Calculated properties

In5Sb3S (P6_3/mcm, #193) by PET-OMAD-S (machine-learned potential) -> formation energy -0.05 eV per atom
ZrTiN2 (Cm, #8) by r2SCAN meta-GGA -> formation energy -1.89 eV per atom
Mg3Hg4STe6 (R3m, #160) by r2SCAN meta-GGA -> formation energy -0.58 eV per atom
Sc2Co3Ga (R-3m, #166) by MACE-MPA-0 (machine-learned potential) -> formation energy -0.44 eV per atom
CaAuAg3 (I4mm, #107) by r2SCAN meta-GGA -> formation energy -0.27 eV per atom
KRuAlH6 (P312, #149) by DFT-LDA (remark: doubtful: it includes the strain energy of another functional's geometry) -> formation energy -0.37 eV per atom
SrCd3Al2 (P6/mmm, #191) by SevenNet-0 (machine-learned potential) -> formation energy -0.16 eV per atom
Ba4N2BrI (R-3m, #166) by r2SCAN meta-GGA (remark: doubtful: two programs disagree under PBEsol) -> formation energy -1.44 eV per atom
Nb2GeSe2 (R-3m) by PET-MAD-S 1.6 (machine-learned potential) (remark: doubtful: it includes the strain energy of another functional's geometry) -> formation energy -0.64 eV per atom
La2Hg6SiGe (Amm2, #38) by DFT (PBEsol) -> formation energy -0.37 eV per atom
Pb4Zr3O10 (I4/mmm, #139) by MACE-MPA-0 (machine-learned potential) -> formation energy -2.37 eV per atom
C16H4F6P2S2 (P-1, #2) by r2SCAN meta-GGA (remark: doubtful: it includes the strain energy of another functional's geometry) -> formation energy -0.36 eV per atom
MnCo2PtNi4 (P4/mmm, #123) by MACE-MPA-0 (machine-learned potential) -> formation energy -0.03 eV per atom
cytosine monohydrate (C4H7N3O2) (P21/c) by r²SCAN+rVV10 -> formation energy -0.26 eV per atom
TiTaRu2Al4 (P4mm) by r²SCAN-L -> formation energy -0.35 eV per atom
Hf4TiNbN6 (P3m1, #156) by LAK (remark: doubtful: it includes the strain energy of another functional's geometry) -> formation energy -1.69 eV per atom
TiAu4 (I4/m, #87) by RPA@r²SCAN -> formation energy -0.29 eV per atom
Zn2Cd2S2SeTe (Amm2, #38) by PET-OMat-S (machine-learned potential) -> formation energy -0.60 eV per atom
Ga6BAs7 (R3m) by DFT (PBEsol) -> formation energy -0.18 eV per atom
MoRu3Si2 (P4/mmm, #123) by RPA@r²SCAN -> formation energy -0.42 eV per atom
CsCl-type IrGa (Pm-3m) by optB88-vdW -> formation energy -0.35 eV per atom [experimental value: formation enthalpy -86.6 kJ/mol (give or take 0.019, by direct synthesis calorimetry)]
CaHfN2O8 (P-3) by HSE06 hybrid DFT (remark: doubtful: it includes the strain energy of another functional's geometry) -> formation energy -1.32 eV per atom
Pt4Cu3 (I4/mmm, #139) by HSE06 hybrid DFT -> formation energy -0.13 eV per atom
Hf2CuAs4 (P-4m2, #115) by PET-MAD-S 1.6 (machine-learned potential) -> formation energy -0.68 eV per atom